| compound | space group | expt. | method | modulus of rigidity [GPa] | E-modulus [GPa] |
|---|---|---|---|---|---|
| ScMg3Au2 | Pmc21 | - | r2SCAN meta-GGA | 20 | 55 |
| CaHf15Si16 | Cm | - | DFT (PBEsol) | 94 | 233 |
| C2H2N6 | P21/c | - | r2SCAN+rVV10 | 13 | 34 |
| Ag3In2 | P-3m1 | - | r2SCAN meta-GGA | 22 | 59 |
| Mg24Zn4Ni3GeO32 | I4/mmm | - | r2SCAN+U | 117 | 285 |
| Ti4SiN2 | Cmcm | - | r2SCAN meta-GGA | 118 | 298 |
| Hf20VAg3Sn12 | P-31m | - | DFT (PBEsol) | 58 | 152 |
| PrThCo4 | R3m | - | r2SCAN meta-GGA | 27 | 74 |
| CeFeB4 | Pbam | - | r2SCAN meta-GGA | 168 | 390 |
| mariinskite (BeCr2O4) | - | - | r2SCAN+rVV10 | 127 | 321 |
| cubic spinel ZnGa2O4 | - | Young's modulus = 227 GPa (polycrystal) | r2SCAN meta-GGA | 87 | 228 |
| LaIn5 | Immm | - | r2SCAN+rVV10 | 25 | 65 |
| LaRhC2 | P41 | - | r2SCAN meta-GGA | 57 | 153 |
| alpha-NaMnO2 | C2/m | - | r2SCAN+U | 70 | 172 |
| V3W2O12 | Pbcn | - | r2SCAN meta-GGA | 35 | 94 |
| HoInSn | Cmcm | - | r2SCAN+rVV10 | 39 | 97 |